Zn<sub>4</sub>SSe<sub>3</sub> [P3m1, No. 156], -1.5% biaxial (0001) strain at constant perpendicular cell length by r²SCAN => theoretical smallest direct gap 2.035 eV
Pt3TeS2Se3 [Cm], -2% uniaxial strain along [010] by rVV10 => atomic volume 22 Å³ per atom
Al<sub>2</sub>Ge<sub>2</sub>O<sub>7</sub> [C2/m, No. 12] by r²SCAN => atomic volume 11 Å³ per atom; vs measured: Al2Ge2O7 (C2/c): volume 11.39 Å³/atom (diffraction)
V2Sn [I4/mmm], at 9 GPa by r²SCAN (remark: without LO-TO splitting) => ω<sub>max</sub>(Γ) 291 1/cm
Ga4Al3N5AsP [Cm] by PET-MAD-S 1.6 (machine-learned potential) => polycrystalline longitudinal sound velocity 7.212 km s⁻¹, v<sub>t</sub> (polycrystal) 4.131 km s⁻¹, Debye temperature Θ<sub>D</sub> from the average sound velocity 575.4 K
cadmium copper oxide CdCu<sub>4</sub>O<sub>5</sub> [I-4m2, No. 119] by HSE06 => theoretical E<sub>g</sub> 0.0 eV
intermetallic Li<sub>5</sub>Pd [P-62m, No. 189] by r²SCAN => min. optical phonon freq. at Γ (imag. as negative) 116.1 1/cm
magnesium zinc cadmium chloride Mg<sub>3</sub>Zn<sub>2</sub>CdCl<sub>6</sub> [C2/m, No. 12] by HSE06 => mean nearest-neighbour (NN) distance of cadmium for a coordination number of 12 4.023 Å, mean nearest-neighbour (NN) distance of zinc for a coordination number of 12 4.048 Å